DFT results

crystal, symmetry, case, functional, remark, result, measured
gamma-molybdenum monocarbide, -, -, MACE-MPA-0 (machine-learned potential), -, shear modulus (Hill average) 146.3 GPa; Young's modulus (Hill average) 387.4 GPa; elastic constant C11 548.4 GPa; elastic constant C12 225.7 GPa; elastic constant C13 258.2 GPa; elastic constant C33 758.3 GPa, -
RuCuAl, F-43m, -, vdW-DF2, doubtful, shear modulus (Hill average) 6.68 GPa; Young's modulus (Hill average) 19.69 GPa; elastic constant C11 124.0 GPa; elastic constant C12 118.5 GPa; elastic constant C44 11.94 GPa; Poisson's ratio (Hill average) 0.473, -
germanium-IV, -, -, PET-OMAD-S (machine-learned potential), -, shear modulus (Hill average) 30.14 GPa; Young's modulus (Hill average) 77.50 GPa; energy relative to the P63/mmc structure 103.6 meV/atom, "Ge (Fd-3m): shear modulus = 55.3 GPa; Ge (cubic, Fd-3m): Young's modulus = 130.3 GPa (298 K)"
cubic scandium aluminate (ScAlO₃), "Pm3̄m, cubic", -, rigid-ion Morse (force field), -, shear modulus (Hill average) 109.8 GPa; Young's modulus (Hill average) 275.3 GPa; energy relative to the R-3c structure 346.0 meV/atom; Poisson's ratio (Hill average) 0.253; longitudinal speed of sound in a polycrystal 9.116 km/s; transverse speed of sound in a polycrystal 5.240 km/s, "ScAlO3 (Pnma): transverse speed of sound = 4.86 km/s (polycrystal, bulk density 4.15 g/cm3); ScAlO3 (perovskite, Pnma): shear modulus = 140 GPa (isotropic aggregate), longitudinal speed of sound = 10.08 km/s (isotropic aggregate)"
hexagonal InGa₂P₃, "P6₃mc, hexagonal", -, PET-OMat-S+D3(BJ) (machine-learned potential), -, shear modulus (Hill average) 40.08 GPa; Young's modulus (Hill average) 102.0 GPa; elastic constant C11 130.0 GPa; elastic constant C12 52.66 GPa; elastic constant C13 36.78 GPa; elastic constant C33 163.3 GPa, -
trigonal In₂AlAs₃, "P3m1, trigonal", -, LDA, -, shear modulus (Hill average) 32.03 GPa; Young's modulus (Hill average) 82.32 GPa; elastic constant C11 112.4 GPa; elastic constant C12 42.28 GPa; elastic constant C13 35.71 GPa, -
cubic barium stannate, -, -, CHGNet 0.3.0 (machine-learned potential), -, shear modulus (Hill average) 53.75 GPa; Young's modulus (Hill average) 140.2 GPa; elastic constant C11 209.6 GPa; elastic constant C12 74.40 GPa; elastic constant C44 46.08 GPa; Poisson's ratio (Hill average) 0.304, "shear modulus = 99.9 GPa (cubic, ceramic, 298 K, about 95% dense), Young's modulus = 244 GPa (ceramic, 298 K, 95% dense), Poisson's ratio = 0.22 (cubic, ceramic)"
Ag, Fm-3m, -, GFN1-xTB (tight binding), -, shear modulus (Hill average) 21.96 GPa; Young's modulus (Hill average) 61.86 GPa; elastic constant C11 130.5 GPa; elastic constant C12 103.2 GPa; elastic constant C44 30.19 GPa; Poisson's ratio (Hill average) 0.408, "shear modulus = 29 GPa (polycrystal, cast block, average over directions, torsion), Young's modulus = 78 GPa, C11 = 124 GPa (single crystal, 300 K), C12 = 97.3 GPa, C44 = 46.1 GPa, Poisson's ratio = 0.38 (298 K)"
hexagonal Ti₄MoN₅, "P6̄m2, hexagonal", -, PET-OMat-S (machine-learned potential), -, shear modulus (Hill average) 188.3 GPa; Young's modulus (Hill average) 459.5 GPa; elastic constant C11 528.6 GPa; elastic constant C12 127.1 GPa; elastic constant C13 122.5 GPa; elastic constant C33 676.3 GPa, -
rutile tin dioxide, -, -, PBE, -, shear modulus (Hill average) 84.04 GPa; Young's modulus (Hill average) 216.7 GPa; elastic constant C11 208.9 GPa; elastic constant C12 139.7 GPa; elastic constant C13 127.1 GPa, "shear modulus = 98 GPa (polycrystal, 293 K), Young's modulus = 230 GPa (typical, dense ceramic), C11 = 262 GPa (single crystal, ultrasonic pulse superposition), C12 = 177.2 GPa (cassiterite (rutile structure), 298 K), C13 = 155.5 GPa (cassiterite (rutile structure), 298 K)"
tetragonal Sr₂ZrNbO₆, "P4/mmm, tetragonal", -, SevenNet-0 (machine-learned potential), -, shear modulus (Hill average) 71.48 GPa; Young's modulus (Hill average) 186.2 GPa; Poisson's ratio (Hill average) 0.302; longitudinal speed of sound in a polycrystal 6.898 km/s; transverse speed of sound in a polycrystal 3.671 km/s; elastic Debye temperature 503.6 K, -
rhombohedral MnCdSn₂O₆, "R3, rhombohedral", -, MACE-MPA-0 (machine-learned potential), -, shear modulus (Hill average) 47.51 GPa; Young's modulus (Hill average) 128.0 GPa; elastic constant C11 252.9 GPa; elastic constant C12 129.7 GPa; elastic constant C13 87.16 GPa; elastic constant C33 175.9 GPa, -
tetragonal niobium phosphide (NbP), "I4₁md, tetragonal", -, PET-OMAD-S (machine-learned potential), -, shear modulus (Hill average) 93.23 GPa; Young's modulus (Hill average) 237.9 GPa; elastic constant C11 290.2 GPa; elastic constant C12 153.2 GPa; elastic constant C13 121.1 GPa; elastic constant C33 237.1 GPa, "C11 = 350 GPa (tetragonal non-centrosymmetric, single crystal, 77 K, ultrasound pulse-echo), C33 = 280 GPa (tetragonal, 1.8 K, ultrasound pulse-echo with density)"
2H-WSSe, -, -, PBE+D3(BJ), -, shear modulus (Hill average) 47.86 GPa; Young's modulus (Hill average) 114.4 GPa; elastic constant C11 227.2 GPa; elastic constant C12 44.18 GPa; elastic constant C13 12.20 GPa, -
TaNbRu5Rh, Pmm2, -, PET-OMat-S (machine-learned potential), -, shear modulus (Hill average) 114.0 GPa; Young's modulus (Hill average) 297.1 GPa, -
monoclinic NaLiMn₂S₄, "Pm, monoclinic", -, MACE-MPA-0 (machine-learned potential), -, shear modulus (Hill average) 6.49 GPa; Young's modulus (Hill average) 18.06 GPa; Poisson's ratio (Hill average) 0.391; longitudinal speed of sound in a polycrystal 3.776 km/s; transverse speed of sound in a polycrystal 1.599 km/s; elastic Debye temperature 192.4 K, -
tetragonal ordered Mg₀.₅Hg₀.₅I₂, "P4̄m2, tetragonal", -, PBE+D3, -, shear modulus (Hill average) 4.94 GPa; Young's modulus (Hill average) 13.25 GPa; elastic constant C11 32.39 GPa; elastic constant C12 3.07 GPa; elastic constant C13 10.04 GPa, -
rhombohedral Mg₂TiGeO₆, "R3, rhombohedral", -, rigid-ion Morse (force field), -, shear modulus (Hill average) 84.60 GPa; Young's modulus (Hill average) 218.7 GPa; elastic constant C11 349.6 GPa; elastic constant C12 136.4 GPa; elastic constant C13 85.53 GPa; elastic constant C33 284.1 GPa, -
tetragonal ordered GaP₀.₅As₀.₅, "P4̄m2, tetragonal", on the lattice of In2PAs, PBE, doubtful, shear modulus (Hill average) 28.66 GPa; Young's modulus (Hill average) 55.81 GPa; elastic constant C11 57.66 GPa; elastic constant C12 -4.69 GPa; elastic constant C13 -0.04 GPa; elastic constant C33 53.22 GPa, -
cubic niobium nitride (NbN), "Fm3̄m, cubic", -, PET-OMat-S (machine-learned potential), -, shear modulus (Hill average) 69.32 GPa; Young's modulus (Hill average) 191.5 GPa; elastic constant C11 546.9 GPa; elastic constant C12 130.0 GPa; elastic constant C44 25.82 GPa, "shear modulus = 165 GPa (Voigt average of elastic constants measured by neutron scattering), Young's modulus = 400 GPa (sound velocity), C11 = 608 GPa (295 K, neutron scattering), C12 = 134 GPa (295 K, neutron scattering), C44 = 117 GPa (295 K, neutron scattering)"
In3P2As, Imm2, -, GFN1-xTB (tight binding), -, shear modulus (Hill average) 21.43 GPa; Young's modulus (Hill average) 57.69 GPa; Poisson's ratio (Hill average) 0.346; Vickers hardness (empirical estimate) 3.237 GPa; longitudinal speed of sound in a polycrystal 4.293 km/s; transverse speed of sound in a polycrystal 2.085 km/s, -
monoclinic ScBi₂FeO₆, "C2/m, monoclinic", -, PET-OMat-S (machine-learned potential), -, shear modulus (Hill average) 59.79 GPa; Young's modulus (Hill average) 151.4 GPa, -
orthorhombic Ga₃PAs₂, "Imm2, orthorhombic", on the lattice of In3PAs2, GFN1-xTB (tight binding), -, shear modulus (Hill average) 24.04 GPa; Young's modulus (Hill average) 55.53 GPa; Poisson's ratio (Hill average) 0.155; longitudinal speed of sound in a polycrystal 3.874 km/s; transverse speed of sound in a polycrystal 2.476 km/s; elastic Debye temperature 268.3 K, -
hexagonal Hf₂W₃N₅, "P6̄m2, hexagonal", -, PET-OMat-S (machine-learned potential), -, shear modulus (Hill average) 144.6 GPa; Young's modulus (Hill average) 374.8 GPa; elastic constant C11 537.9 GPa; elastic constant C12 156.0 GPa; elastic constant C13 195.8 GPa; elastic constant C33 586.6 GPa, -
cubic Ba₂TiSnO₆, "Fm3̄m, cubic", -, rigid-ion Morse (force field), -, shear modulus (Hill average) 88.36 GPa; Young's modulus (Hill average) 223.6 GPa; elastic constant C11 240.0 GPa; elastic constant C12 117.8 GPa; elastic constant C44 113.2 GPa; Poisson's ratio (Hill average) 0.265, -
Sn2SiN4, Fd-3m, -, PBEsol, -, shear modulus (Hill average) 145.7 GPa; Young's modulus (Hill average) 357.3 GPa; elastic constant C11 373.9 GPa; elastic constant C12 139.3 GPa; elastic constant C44 168.5 GPa, -
wurtzite magnesium oxide, "P6₃mc, hexagonal", -, PBEsol, -, shear modulus (Hill average) 41.07 GPa; Young's modulus (Hill average) 110.0 GPa; elastic constant C11 195.3 GPa; elastic constant C12 104.2 GPa; elastic constant C13 99.88 GPa, "MgO (cubic, Fm-3m): Young's modulus = 320 GPa; MgO (periclase, Fm-3m): shear modulus = 130.3 GPa (298 K, isotropic average)"
rhombohedral Y₂CO, "R3̄m, rhombohedral", -, MACE-MPA-0 (machine-learned potential), -, shear modulus (Hill average) 76.08 GPa; Young's modulus (Hill average) 189.2 GPa; elastic constant C11 251.9 GPa; elastic constant C12 81.16 GPa; elastic constant C13 58.73 GPa; elastic constant C33 213.3 GPa, -
tetragonal ordered Hf₀.₂Zr₀.₈Se₂, "I4/m, tetragonal", -, SevenNet-0 (machine-learned potential), -, shear modulus (Hill average) 20.09 GPa; Young's modulus (Hill average) 56.44 GPa; elastic constant C11 143.7 GPa; elastic constant C12 81.75 GPa; elastic constant C13 70.85 GPa; elastic constant C33 154.1 GPa, -
CaHfO2, R3m, -, MACE-MPA-0 (machine-learned potential), -, shear modulus (Hill average) 18.13 GPa; Young's modulus (Hill average) 50.12 GPa; elastic constant C11 149.9 GPa; elastic constant C12 132.6 GPa; elastic constant C13 19.83 GPa; elastic constant C33 82.97 GPa, -
orthorhombic Ba₂Nb₂O₇, "Cmc2₁, orthorhombic", -, SevenNet-l3i5 (machine-learned potential), -, shear modulus (Hill average) 26.07 GPa; Young's modulus (Hill average) 65.75 GPa; Poisson's ratio (Hill average) 0.261; longitudinal speed of sound in a polycrystal 3.858 km/s; transverse speed of sound in a polycrystal 2.194 km/s; elastic Debye temperature 288.4 K, -
trigonal ScCu₂GaO₄, "P312, trigonal", -, MACE-MPA-0 (machine-learned potential), -, shear modulus (Hill average) 47.17 GPa; Young's modulus (Hill average) 126.4 GPa; highest zone-centre vibration of the computed cell 702.2 cm⁻¹; energy relative to the P-3m1 order 6.910 meV/atom; Poisson's ratio (Hill average) 0.340; longitudinal speed of sound in a polycrystal 6.145 km/s, -